compound  symmetry  system  theory  remark  VBM depth below vacuum [eV]  measured
Sr$_{3}$As$_{2}$ (0001) surface  P$\bar{3}$m1  20.2 Å thick  GGA-PBEsol  -  3.0  -
CdHg$_{2}$ZnS$_{4}$ (100) surface  I$\bar{4}$2m  5.7 Å thick  LDA  -  6.1  -
TlHfSe$_{2}$Cl (100) surface  P2$_{1}$/m  8.2 Å thick  HSE12  -  6.2  -
CdSbO$_{2}$Cl (110) surface  P2$_{1}$/m  9.9 Å thick  HSE  -  7.0  -
YSeF (10$\bar{1}$0) surface  P6$_{3}$/mmc  10.5 Å thick  r²SCAN  -  6.6  -
ZrBrCl  -  neutral antisite Cl on the Br sublattice in a sheet, periodic cell with 36 atoms  LDA  doubtful  4.3  -
Ag$_{2}$WSe$_{4}$  -  isolated sheet  GGA-PBEsol  -  5.1  -
Cu2SiS3  -  (010) film, about 11 Å thick (on the ordered crystal's own axes), with Se for the outermost S  GGA-PBEsol  -  4.4  -
ZnMoF$_{6}$  -  Nb atom occupying a Mo lattice site in a sheet, site fraction 1/4  HISS  -  6.3  -
Si-I (311) surface  -  film thickness: 13.1 Å, termination: H  LAK  -  5.1  -
NdAsO4  I41/a  (001) surface, 5.7 Å film  GGA-PBEsol  -  5.7  -
SnTeS$_{4}$  P2/m  isolated sheet, layer count 1  HSE06+D3  -  6.3  -
In$_{3}$GaAlSb$_{5}$ (100) surface  Imm2  9.0 Å thick  r²SCAN  -  4.8  -
SnGe$_{3}$S$_{2}$Se$_{2}$ (11$\bar{2}$0) surface  R3m  5.9 Å thick  GGA-PBEsol  -  4.7  -
Cd$_{4}$HgSSe$_{4}$ (100) surface  Imm2  8.6 Å thick  HSE  -  6.2  -
HgGeSe (010) surface  P2$_{1}$/m  7.9 Å thick  HSE  -  4.8  -
Cd$_{2}$ZnSe$_{3}$  -  slab cut parallel to the (110) plane, ~8 Å thick ({21-30} of the parent hexagonal lattice)  HSE12  -  6.6  -
In$_{2}$AlAs$_{3}$ (100) surface  C2  6.3 Å thick  r²SCAN  -  5.3  -
Na$_{5}$HCl$_{4}$ (100) surface  I4/mmm  5.9 Å thick  HISS  -  5.6  -
CaVAs$_{2}$O$_{8}$ (100) surface  C2/m  8.0 Å thick  GGA-PBEsol  -  7.0  -
Ba$_{2}$MgSeO$_{6}$ (110) surface  Fm$\bar{3}$m  5.6 Å thick  GGA-PBEsol  -  5.4  -
PtS$_{2}$  P6$_{3}$mc  isolated sheet, 2-layer stack  HSE06+D3(BJ)  doubtful  6.5  -
LaSbP$_{2}$ (010) surface  Cm  7.9 Å thick  HSE  -  4.7  -
AgCuAl$_{2}$S$_{4}$ (100) surface  I$\bar{4}$2m  10.6 Å thick  r²SCAN+D3(BJ)-ATM  -  6.1  -
Zn$_{2}$OS (110) surface  I$\bar{4}$2d  5.2 Å thick  HSE12  -  7.0  -
Hf3Zr2S4Se6  Cm  sheet, 2 layers  r²SCAN+D3(BJ)+SOC  -  6.0  -
LiVSe$_{2}$ (11$\bar{2}$0) surface  R3m  10.1 Å thick  HSE  -  5.3  -
BeZnS2  -  (11-20) film, about 7 Å thick ({110} on the underlying cubic axes), with Se for the outermost S  LDA  -  6.4  -
Li$_{2}$AgAsS$_{4}$ (100) surface  I$\bar{4}$2m  8.3 Å thick  r²SCAN+rVV10  -  5.9  -
ordered Zr$_{0.5}$Ti$_{0.5}$O$_{2}$ (001) surface  P2$_{1}$  15.3 Å thick  GGA-PBEsol  -  3.9  -
sphalerite ZnTe (110) surface  -  4.3 Å thick  LAK  -  5.5  ionisation energy 5.76 eV ((110) face)
RhPoBr  -  sheet  LDA  -  5.2  -